DFT results

orthorhombic Sc₂Zr₆AsP₃ [Amm2]
functional: r²SCAN
formation energy per atom: -1.10 eV atom⁻¹

monoclinic Si₂H₈NO₂P [P2₁/c]
functional: r2SCAN+D3(BJ)-ATM
lowest optical-branch frequency at the BZ center (negative for an imaginary mode): 35.91 cm^-1
mean electronic dielectric constant ε_∞: 2.803
directionally averaged long-wavelength refractive index: 1.674

orthorhombic LaMn₂SiN [Cmcm]
functional: HSE06
maximum local spin moment: 3.913 Bohr magnetons

orthorhombic Ti₅TaRu₆ [Cmmm], (100) biaxial strain, ε = -2%
functional: r²SCAN
maximum first-shell bond length around ruthenium: 2.692 Å
strain component in the direction normal to (100): 1.688 %

rhombohedral AlMoCo₁₀ [R3̄]
functional: SevenNet-l3i5 (machine-learned potential)
lowest optical-branch frequency at the BZ center (negative for an imaginary mode): 68.38 cm^-1

monoclinic Zr₄Au [C2/m]
functional: PET-OMAD-S (machine-learned potential)
lowest optical-branch frequency at the BZ center (negative for an imaginary mode): 69.29 cm^-1

triclinic C₈H₁₀ClNO [P1̄]
functional: r2SCAN+D3(BJ)
formation energy per atom: -0.29 eV atom⁻¹

monoclinic Mg₂Al₂CdS₆ [C2/m]
functional: HSE06
remark: doubtful: it includes the strain energy of another functional's geometry
formation energy per atom: -1.17 eV atom⁻¹

orthorhombic TiTa₂Ge₆ [C222], uniaxial strain ∥ [001]: +2.4%
functional: r²SCAN
volume per atom: 16.1 Å^3/atom

monoclinic InGa₂Se₃ [C2/m]
functional: HSE06+D3(BJ)
calculated electronic band gap: 1.83 eV

orthorhombic TiPt₃Al₅ [Imm2], uniaxial strain ∥ [100]: +1%
functional: PBEsol
electronic density of states near the Fermi level (within about 0.2 eV): 0.581 states/eV per atom
total energy per atom referenced to zero strain: 0.737 meV per atom
σ (uniaxial, tension positive): 1.477 GPa

monoclinic SrSbO₃ [C2/m]
functional: SevenNet-l3i5 (machine-learned potential)
volume per atom: 14.8 Å^3/atom

rhombohedral OsTlBr₆ [R3̄m], uniaxial strain ∥ [112̄0]: +0.75%
functional: r²SCAN
remark: doubtful
effective mass of electrons: 2.08 m_0

tetragonal BaSrTa₂O₆ [P4/mmm]
functional: r²SCAN
electronic density of states near the Fermi level (within about 0.2 eV): 0.244 states/eV per atom

double perovskite Ba₂MgMoO₆
functional: sX-LDA
calculated electronic band gap: 3.33 eV
experiment: band gap = 2.7 eV (powder, diffuse reflectance)

tetragonal Mn₈Ge [I4/mmm], (001) biaxial strain, ε = -1.6%
functional: HSEsol
calculated electronic band gap: 0.00 eV